Simulation summary

| formula | space group | system | method | remark | average volume per atom [A^3/atom] | measured |
|---|---|---|---|---|---|---|
| Pb4GeSn3 | #38 | -1.6% (010) biaxial strain | r²SCAN | - | 36 | - |
| magnesium boronitride | #194 | +1.6% (10-10) biaxial strain | PET-OMat-S (machine-learned potential) | - | 13 | unstrained Mg3BN3 (P63/mmc): volume 12.46 Å³/atom (diffraction) |
| Cu2ZnSiSSe3 | #8 | -0.8% (001) biaxial strain | DFT-LDA | - | 19 | - |
| LaAg2HgSi | I4mm | - | HISS | - | 22 | - |
| VPtNi | #187 | - | r²SCAN | - | 13 | - |
| YWN3 | R3c | -3% uniaxial strain along [11-20] | PET-OMat-S+D3(BJ) (machine-learned potential) | - | 12 | - |
| chalcopyrite zinc germanium diarsenide | #122 | ε_[100] = -2%, uniaxial | HSE | - | 23 | unstrained ZnGeAs2 (I-42d): volume 22.40 Å³/atom (diffraction) |
| MgGe4O9 | #5 | - | rigid-ion Morse (force field) | - | 13 | - |
| PtZnAgSb | #216 | - | vdW-DF3-opt2 | - | 18 | - |
| KAuH2 | R-3m | - | PET-MAD-S 1.6 (machine-learned potential) | doubtful: it relaxed to a cell whose proportions differ from the given one's by over 8% | 21 | - |
| Rb2LiRhBr6 | #164 | ε_[11-20] = +3%, uniaxial | SevenNet-0+D3(BJ) (machine-learned potential) | - | 29 | - |
| H2InCl5 | #1 | - | r²SCAN+D3(BJ)-ATM | - | 24 | - |
| Ga3Al2PAs4 | #160 | - | r²SCAN | - | 22 | - |
| CdI2-type hafnium disulphide | - | ε_[1-100] = +2.4%, uniaxial | r²SCAN+rVV10 | - | 23 | - |
| β-Si3N4 | P63/m | +0.5% biaxial strain in the (0001) plane | PET-OMat-S (machine-learned potential) | - | 11 | unstrained Si3N4 (P63/m): volume 10.39 Å³/atom (150 K, diffraction) |
| Rb2CuAuC4 | #47 | at 1.5 gigapascals | Hartree-Fock+SOC | - | 27 | - |
| 4H-SnS2 | P63mc | - | HSE06+D3(BJ) | - | 22 | - |
| SnTeSe | Pmn21 | - | r²SCAN+SOC | - | 32 | - |
| BaPdZn2Ga | Imm2 | at 2 GPa | r²SCAN | - | 21 | - |
| SrZn2F6 | #162 | - | HSE | - | 14 | - |
| BaPdBiO6 | #149 | - | r²SCAN+rVV10 | - | 16 | - |
| InZnGa6 | P4/mmm | - | PET-OMat-S (machine-learned potential) | - | 20 | - |
| CdHg2ZnTe4 | #115 | -2% (110) biaxial strain | GAM | - | 37 | - |
| Na3Li2InO4 | #5 | - | r²SCAN | - | 14 | - |
| Hf3TaV2 | P4mm | - | r²SCAN | - | 19 | - |
| Cu2HgTiSe4 | #121 | - | HSE | - | 24 | - |
| Hf3SiC | #221 | - | HSE | - | 17 | - |
| Nb2PdSi2 | Immm | -0.75% uniaxial strain along [100] | GGA-PBEsol | - | 15 | - |
| Zr2S3Te | #156 | - | DFT-LDA | - | 23 | - |
| AuSeCl | #2 | - | PET-OMat-S+D3(BJ) (machine-learned potential) | - | 26 | - |
| NiAl2 | #11 | - | rVV10 | - | 14 | - |
| Zr3Sn | #221 | - | SCAN+rVV10 | - | 22 | Zr3Sn (Pm-3n): volume 22.31 Å³/atom (diffraction) |